r²SCAN gives SrMnP in P4/nmm (at 4.5 GPa) (remark: doubtful) a stiffness matrix element C44 of 29.73 GPa, a Voigt-Reuss-Hill Poisson ratio ν_VRH of 0.244, a polycrystalline longitudinal sound velocity of 4.892 km/s, a transverse elastic wave velocity in the polycrystal of 2.848 km/s and a Debye temperature Θ_D from the average sound velocity of 344.1 K.

PBEsol predicts that F6MnZn in P312 has a stiffness matrix element C44 of 43.56 GPa, a highest spin magnetic moment among all atomic sites of 2.695 μ_B, a spin-orbit-induced magnetic anisotropy energy (positive for an easy axis) of -0.009 meV/atom, a MAE per unit volume (positive for easy-axis anisotropy) of -0.122 MJ/m³, a Voigt-Reuss-Hill Poisson ratio ν_VRH of 0.288 and a polycrystalline longitudinal sound velocity of 5.183 km/s.

MACE-MPA-0 (machine-learned potential) gives MnPd4Zr3 in P4/mmm a stiffness matrix element C44 of 43.11 GPa, a Voigt-Reuss-Hill Poisson ratio ν_VRH of 0.331, a polycrystalline longitudinal sound velocity of 4.170 km/s, a transverse elastic wave velocity in the polycrystal of 2.096 km/s and a Debye temperature Θ_D from the average sound velocity of 269.0 K.

PET-OMat-S (machine-learned potential) predicts that As2CsKZn2 in P-3m1 has a stiffness matrix element C44 of 12.07 GPa, a Voigt-Reuss-Hill Poisson ratio ν_VRH of 0.204, a polycrystalline longitudinal sound velocity of 3.585 km/s, a transverse elastic wave velocity in the polycrystal of 2.186 km/s and a Debye temperature Θ_D from the average sound velocity of 232.2 K.

SevenNet-l3i5 (machine-learned potential) predicts that BiCa3O6 in R-3 has a stiffness matrix element C44 of 33.81 GPa, a Voigt-Reuss-Hill Poisson ratio ν_VRH of 0.310, a polycrystalline longitudinal sound velocity of 5.296 km/s, a transverse elastic wave velocity in the polycrystal of 2.778 km/s and a Debye temperature Θ_D from the average sound velocity of 372.7 K.

PET-OMAD-S (machine-learned potential) gives As4Sc5Se in I4/m a stiffness matrix element C44 of 38.33 GPa, a Voigt-Reuss-Hill Poisson ratio ν_VRH of 0.244, a polycrystalline longitudinal sound velocity of 5.609 km/s, a transverse elastic wave velocity in the polycrystal of 3.265 km/s and a Debye temperature Θ_D from the average sound velocity of 398.7 K.

PET-OMAD-S (machine-learned potential) gives Al2B2N3As in R3m a stiffness matrix element C44 of 93.70 GPa and a Voigt-Reuss-Hill Poisson ratio ν_VRH of 0.390.

PET-OMat-S (machine-learned potential) gives ordered Mg0.25Zn0.75Se in P-4m2 a stiffness matrix element C44 of 31.52 GPa, a Voigt-Reuss-Hill Poisson ratio ν_VRH of 0.303, a polycrystalline longitudinal sound velocity of 4.308 km/s, a transverse elastic wave velocity in the polycrystal of 2.291 km/s and a Debye temperature Θ_D from the average sound velocity of 262.7 K.

PBEsol gives BIn2NSc6 in P4/mmm a stiffness matrix element C44 of 75.42 GPa, a Voigt-Reuss-Hill Poisson ratio ν_VRH of 0.185, a polycrystalline longitudinal sound velocity of 6.539 km/s, a transverse elastic wave velocity in the polycrystal of 4.066 km/s and a Debye temperature Θ_D from the average sound velocity of 504.1 K.

SevenNet-0 (machine-learned potential) gives Fe7Ir in I4/mmm a stiffness matrix element C44 of 84.62 GPa, a Voigt-Reuss-Hill Poisson ratio ν_VRH of 0.405, a polycrystalline longitudinal sound velocity of 5.309 km/s, a transverse elastic wave velocity in the polycrystal of 2.123 km/s and a Debye temperature Θ_D from the average sound velocity of 309.7 K.

PET-MAD-S 1.6 (machine-learned potential) predicts that IrSbZr in P-62m has a stiffness matrix element C44 of 60.11 GPa, a Voigt-Reuss-Hill Poisson ratio ν_VRH of 0.374, a polycrystalline longitudinal sound velocity of 4.418 km/s, a transverse elastic wave velocity in the polycrystal of 1.984 km/s and a Debye temperature Θ_D from the average sound velocity of 248.0 K. In experiments on IrSbZr (F-43m), the longitudinal speed of sound is 4.479 km/s (polycrystal, 97% dense, 295 K, ultrasonic measurement), the transverse speed of sound is 2.486 km/s (polycrystal, 97% dense, 295 K, ultrasonic measurement) and the Debye temperature is 297 K (polycrystal, 97% dense, from elastic constants, from ultrasonic sound speeds).

SevenNet-l3i5 (machine-learned potential) predicts that In2TiZn in P4/mmm has a stiffness matrix element C44 of 14.93 GPa, a Voigt-Reuss-Hill Poisson ratio ν_VRH of 0.407, a polycrystalline longitudinal sound velocity of 3.530 km/s, a transverse elastic wave velocity in the polycrystal of 1.399 km/s and a Debye temperature Θ_D from the average sound velocity of 175.3 K.

PET-MAD-S 1.6 (machine-learned potential) gives BiRbZn in P4/nmm a stiffness matrix element C44 of 10.17 GPa, a Voigt-Reuss-Hill Poisson ratio ν_VRH of 0.243, a polycrystalline longitudinal sound velocity of 2.404 km/s, a transverse elastic wave velocity in the polycrystal of 1.401 km/s and a Debye temperature Θ_D from the average sound velocity of 144.1 K.

MACE-MPA-0 (machine-learned potential) gives Cd5HgS4Te2 in P3m1 a stiffness matrix element C44 of 11.60 GPa, a Voigt-Reuss-Hill Poisson ratio ν_VRH of 0.358, a polycrystalline longitudinal sound velocity of 3.338 km/s, a transverse elastic wave velocity in the polycrystal of 1.570 km/s and a Debye temperature Θ_D from the average sound velocity of 169.9 K.

SevenNet-0 (machine-learned potential) gives Al3Ti4 in P6/mmm a stiffness matrix element C44 of 35.54 GPa, a Voigt-Reuss-Hill Poisson ratio ν_VRH of 0.356, a polycrystalline longitudinal sound velocity of 6.385 km/s, a transverse elastic wave velocity in the polycrystal of 3.021 km/s and a Debye temperature Θ_D from the average sound velocity of 396.3 K.

MACE-MPA-0 (machine-learned potential) predicts that MgSSe4Zn4 in R3m has a stiffness matrix element C44 of 20.30 GPa, a Voigt-Reuss-Hill Poisson ratio ν_VRH of 0.308, a polycrystalline longitudinal sound velocity of 4.464 km/s, a transverse elastic wave velocity in the polycrystal of 2.353 km/s and a Debye temperature Θ_D from the average sound velocity of 272.7 K.

SevenNet-0 (machine-learned potential) gives 2H-LiSe2Ta a stiffness matrix element C44 of 16.82 GPa, a Voigt-Reuss-Hill Poisson ratio ν_VRH of 0.328, a polycrystalline longitudinal sound velocity of 3.477 km/s, a transverse elastic wave velocity in the polycrystal of 1.759 km/s and a Debye temperature Θ_D from the average sound velocity of 222.1 K.

MACE-MPA-0 (machine-learned potential) gives CaCdO4Zn2 in P3m1 a stiffness matrix element C44 of 13.15 GPa, a Voigt-Reuss-Hill Poisson ratio ν_VRH of 0.403, a polycrystalline longitudinal sound velocity of 5.076 km/s, a transverse elastic wave velocity in the polycrystal of 2.044 km/s and a Debye temperature Θ_D from the average sound velocity of 279.9 K.

MACE-MPA-0 (machine-learned potential) gives CdGa2O6Si in R3 a stiffness matrix element C44 of 52.24 GPa, a Voigt-Reuss-Hill Poisson ratio ν_VRH of 0.316, a polycrystalline longitudinal sound velocity of 6.867 km/s, a transverse elastic wave velocity in the polycrystal of 3.565 km/s and a Debye temperature Θ_D from the average sound velocity of 547.7 K.

PBEsol gives CuSbSr in P4/nmm (remark: doubtful: differences from other cells or methods may come from unequal k-meshes, smearings or other settings) a stiffness matrix element C44 of 25.60 GPa.

PET-OMat-S (machine-learned potential) gives Co5Hf4Y in P4/mmm a stiffness matrix element C44 of 46.37 GPa, a Voigt-Reuss-Hill Poisson ratio ν_VRH of 0.324, a polycrystalline longitudinal sound velocity of 4.236 km/s, a transverse elastic wave velocity in the polycrystal of 2.160 km/s and a Debye temperature Θ_D from the average sound velocity of 284.2 K.

PET-OMat-S (machine-learned potential) predicts that SrMnAgP in P4/nmm has a stiffness matrix element C44 of 11.00 GPa, a Voigt-Reuss-Hill Poisson ratio ν_VRH of 0.319, a polycrystalline longitudinal sound velocity of 3.904 km/s, a transverse elastic wave velocity in the polycrystal of 2.011 km/s and a Debye temperature Θ_D from the average sound velocity of 243.7 K.

PBEsol predicts that Ag2AlTi in Fm-3m (keeping the TiCu2Al lattice) has a stiffness matrix element C44 of 157.7 GPa and a Voigt-Reuss-Hill Poisson ratio ν_VRH of 0.402.

PET-OMat-S (machine-learned potential) predicts that AgCu2Ga in P4/mmm has a stiffness matrix element C44 of 64.88 GPa, a Voigt-Reuss-Hill Poisson ratio ν_VRH of 0.384, a polycrystalline longitudinal sound velocity of 4.031 km/s, a transverse elastic wave velocity in the polycrystal of 1.749 km/s and a Debye temperature Θ_D from the average sound velocity of 242.7 K.

rVV10 predicts that Br6Ni2Zn in P-31m (keeping the CdNi2Br6 lattice) has a stiffness matrix element C44 of 4.74 GPa, a highest spin magnetic moment among all atomic sites of 1.416 μ_B and a Voigt-Reuss-Hill Poisson ratio ν_VRH of 0.266.

EAM (force field) predicts that Co3Pt5 in P4/mmm has a stiffness matrix element C44 of 99.18 GPa, a Voigt-Reuss-Hill Poisson ratio ν_VRH of 0.370, a polycrystalline longitudinal sound velocity of 4.416 km/s, a transverse elastic wave velocity in the polycrystal of 2.008 km/s and a Debye temperature Θ_D from the average sound velocity of 283.6 K.

PET-OMAD-S (machine-learned potential) predicts that Mo2SnC in R3m has a stiffness matrix element C44 of 41.92 GPa, a Voigt-Reuss-Hill Poisson ratio ν_VRH of 0.359, a polycrystalline longitudinal sound velocity of 5.083 km/s, a transverse elastic wave velocity in the polycrystal of 2.386 km/s and a Debye temperature Θ_D from the average sound velocity of 328.5 K.

MACE-MPA-0 (machine-learned potential) gives Na2O2Sr in P-3m1 a stiffness matrix element C44 of 46.56 GPa, a Voigt-Reuss-Hill Poisson ratio ν_VRH of 0.238, a polycrystalline longitudinal sound velocity of 5.856 km/s, a transverse elastic wave velocity in the polycrystal of 3.434 km/s and a Debye temperature Θ_D from the average sound velocity of 452.6 K.

SevenNet-0 (machine-learned potential) predicts that Mn2Ni9Sb in P4/mmm has a stiffness matrix element C44 of 64.41 GPa, a Voigt-Reuss-Hill Poisson ratio ν_VRH of 0.363, a polycrystalline longitudinal sound velocity of 5.168 km/s, a transverse elastic wave velocity in the polycrystal of 2.397 km/s and a Debye temperature Θ_D from the average sound velocity of 352.9 K.

EAM (force field) predicts that Pt2Ag3 in R-3m has a stiffness matrix element C44 of 36.58 GPa, a Voigt-Reuss-Hill Poisson ratio ν_VRH of 0.359, a polycrystalline longitudinal sound velocity of 3.845 km/s, a transverse elastic wave velocity in the polycrystal of 1.801 km/s and a Debye temperature Θ_D from the average sound velocity of 241.4 K.

PET-OMat-S (machine-learned potential) gives UAgSb2 in P4/nmm a stiffness matrix element C44 of 42.62 GPa, a Voigt-Reuss-Hill Poisson ratio ν_VRH of 0.275, a polycrystalline longitudinal sound velocity of 3.443 km/s, a transverse elastic wave velocity in the polycrystal of 1.918 km/s and a Debye temperature Θ_D from the average sound velocity of 219.1 K.

PBEsol gives Cd5S2Te4Zn in P3m1 a stiffness matrix element C44 of 12.95 GPa, a Voigt-Reuss-Hill Poisson ratio ν_VRH of 0.350, a polycrystalline longitudinal sound velocity of 3.503 km/s, a transverse elastic wave velocity in the polycrystal of 1.683 km/s and a Debye temperature Θ_D from the average sound velocity of 181.6 K.